First-principles data

DFT-r2SCAN gives a tellurium atom occupying a bismuth lattice site (TeBi) in Lu<sub>3</sub>BiO<sub>3</sub> (lutetium bismuth oxide) (C2/m, no. 12) (1 out of 4) a unit cell dimension a of 12.68 Å, a lattice constant b of 3.808 Å, a lattice parameter c of 11.47 Å, a doped-site bond distance d<sub>avg</sub>, averaged over the 21 nearest neighbours of 3.534 Å and an atomic volume change ΔΩ/Ω<sub>0</sub> of -0.370 %. HSE06+D3 predicts that orthorhombic SiS2 (Ibam) has a unit cell dimension a of 5.559 Å, a lattice constant b of 10.20 Å and a lattice parameter c of 5.534 Å. As measured, it has a = 5.564 Å (structure determination, on the paper's own axes). DFT-r2SCAN predicts that intermetallic Mg<sub>3</sub>ScZn<sub>8</sub> (P3m1, no. 156) has a unit cell dimension a of 5.151 Å and a lattice parameter c of 8.426 Å. DFT-r2SCAN predicts that Cu substituting for Co in Co2AlSi2 (P-3m1) (1 in 12) has a unit cell dimension a of 3.911 Å, a lattice parameter c of 4.586 Å, a doped-site bond distance d<sub>avg</sub>, averaged over the 11 nearest neighbours of 2.509 Å and an atomic volume change ΔΩ/Ω<sub>0</sub> of 0.999 %.